Calculated properties

Q: What does r²SCAN give for the (0001) face of hexagonal Bi2S6Ta3 in P6_3/mcm, hexagonal?
A: The surface energy is 0.4 J m⁻².

Task: estimate the r²SCAN result for the (101) face of tetragonal CoHf2 in I4/mcm, tetragonal.
Answer: surface energy 2.1 J m⁻²

Q: What does Boltzmann equation in the hybrid HSE06+D3 give for orthorhombic SnS (tin monosulfide) in Pnma, orthorhombic (temperature: 300)?
A: The mean phonon thermal conductivity at 300 K from Boltzmann transport with the HSE06 hybrid functional is 2.79 W/(m K), the lowest directional lattice thermal conductivity at 300 K from the Boltzmann transport equation with HSE06 is 1.94 W/(m K), the HSE06 Boltzmann-transport lattice thermal conductivity anisotropy (highest/lowest direction) at 300 K is 2.20, the average phonon linewidth as a percentage of frequency at 300 K from a BTE calculation at the HSE06 level is 2.22 % and the relative coherence contribution to the lattice thermal conductivity at 300 K (BTE, HSE06) is 4.80 %.
Experiment gives SnS (Pnma) a thermal conductivity of 2.42 W/(m K) (single crystal, 300 K, light flash and DSC).

Task: estimate the r2SCAN+rVV10 result for monoclinic AsCd3ClI2 in Pm, monoclinic.
Answer: magnetic moment per atom 0.0 Bohr magnetons per atom

Q: What does r2SCAN+rVV10 give for BaCdAsH in P4/nmm?
A: The cell volume per atom is 23 Å3/atom.

Task: estimate the r²SCAN result for the (100) surface of CaPdIn4 in Cmcm.
Answer: WF 4.1 eV

Q: What does Boltzmann equation in r2SCAN+rVV10, with In's mass set to 209 give for trigonal GeInSe3 in P-31m, trigonal (temperature: 300, mass of: In, mass: 209.0)?
A: The relative coherence contribution to the lattice thermal conductivity at 300 K (BTE, r2SCAN, one element's mass changed) is 4.42 %, the four-phonon contribution to the total scattering rate of heat-carrying phonons at 300 K with one element's mass modified (BTE, r2SCAN) is 6.4 %, the phonon mean free path at 50% cumulative lattice thermal conductivity at 300 K (BTE, r2SCAN, one element's mass changed) is 65.9 nm, the lattice thermal conductivity along the a axis at 300 K from the Boltzmann transport equation in r2SCAN with the atomic mass of one element changed is 3.20 W/(m K), the κl,b (300 K, BTE, r2SCAN, mass substitution on one element) is 3.20 W/(m K) and the c-axis lattice thermal conductivity at 300 K from the Boltzmann transport equation in r2SCAN with the atomic mass of one element altered is 1.22 W/(m K).

Q: What does r2SCAN's bands fitted to HSE06's (with spin-orbit coupling) give for tetragonal BCu2GaSe4 in I-4, tetragonal?
A: The band-gap energy of the bands employed, from HSE06 with spin-orbit coupling (SOC) is 2.06 eV.

Q: What does r2SCAN, from the Fermi surface give for rhombohedral CuGaSr2 in R3m, rhombohedral?
A: The average plasma frequency is 3.19 eV.

Task: estimate the r2SCAN+rVV10 result for ScTi2Co3 in P4/mmm.
Answer: theoretical density 6.31 g/cc, energy above the lowest-energy combination of other phases -5 meV/atom, cohesive energy (E_coh) 5.23 eV/atom and DOS at the Fermi level 0.38 per eV per atom

Q: What does r²SCAN give for orthorhombic ordered Ba0.5Ca0.5O in Pnma, orthorhombic?
A: The r2SCAN phonon thermal conductivity in the a direction at 300 K from Boltzmann transport theory is 3.09 W/(m K), the lattice thermal conductivity along the b axis at 300 K (BTE, r2SCAN) is 4.66 W/(m K), the lattice contribution to the c-axis thermal conductivity at 300 K from Boltzmann transport theory at the r2SCAN level is 3.32 W/(m K), the Λ50 at 300 K (phonon BTE, r2SCAN) is 22.8 nm, the r2SCAN-BTE orientationally averaged lattice thermal conductivity at 300 K in the isotopically pure limit is 3.70 W/(m K) and the 4-phonon to total scattering rate ratio for heat-carrying modes (phonon BTE, r2SCAN, 300 K) is 6.9 %.

Task: estimate the r2SCAN+D4 result for orthorhombic Se5Ti in Cmcm, orthorhombic.
Answer: flat-surface absorptance averaged over the solar spectrum 55 %, plasmonic quality factor −ε1/ε2 at 633 nm 0.14, optical reflectance for 633 nm light 52 % and 633 nm reflectivity contrast between light polarizations 37 points

Task: estimate the r²SCAN result for cubic Ag4Mg5Pd6Si16 in F-43m, cubic.
Answer: theoretical density 5.33 g/cc, energy above the lowest-energy combination of other phases 141 meV/atom, cohesive energy (E_coh) 4.02 eV/atom and DOS at the Fermi level 0.23 per eV per atom

Task: estimate the r2SCAN+rVV10 result for rhombohedral BiIn4Te3 in R-3m, rhombohedral.
Answer: bulk modulus B 49 GPa

Task: estimate the r²SCAN result for the (10-10) face of C3GeTi4 MAX phase.
Answer: surface energy 2.0 J m⁻²

Task: estimate the perturbation theory (r2SCAN) result for rhombohedral TlBiSe2 (thallium bismuth selenide) in R-3m, rhombohedral.
Answer: ion-clamped dielectric constant passed to AMSET 16.6

Q: What does HSE06 give for MgCd3Se4 in I-42m?
A: The cell volume per atom is 28 Å3/atom.

Task: estimate the r²SCAN result for double perovskite Ba2O6ReY.
Answer: cell volume per atom 15 Å3/atom
When Ba2O6ReY (P21/c) is measured, the volume is 14.68 Å³/atom (diffraction).

Task: estimate the r²SCAN result for Nd2Rh3Al9 in Cmcm.
Answer: theoretical density 5.84 g/cc, energy above the lowest-energy combination of other phases -76 meV/atom and DOS at the Fermi level 0.36 per eV per atom

Q: What does r2SCAN+rVV10 give for HfRhGa in Pnma?
A: The cell volume per atom is 16 Å3/atom.

Task: estimate the r²SCAN result for cubic Ni4NpPt in F-43m, cubic.
Answer: formation enthalpy -0.3 eV/atom

Task: estimate the r2SCAN+rVV10, from the optical spectrum result for orthorhombic GeNiSc in Pnma, orthorhombic.
Answer: Drude plasma energy ħω_p 3.60 eV

Q: What does Boltzmann equation in r2SCAN+U give for tetragonal Ag2Cu2O3 in I4_1/amd, tetragonal?
A: The relative contribution of phonon coherences to the lattice thermal conductivity at 300 K (BTE, r2SCAN+U) is 7.74 % and the mean fractional linewidth ⟨Γ/ω⟩ at T = 300 K from the r2SCAN+U phonon Boltzmann equation is 1.92 %.

Q: What does r²SCAN give for the (10-11) face of hexagonal Ga9KNi2 in P6/mmm, hexagonal (no spin)?
A: The WF is 3.6 eV.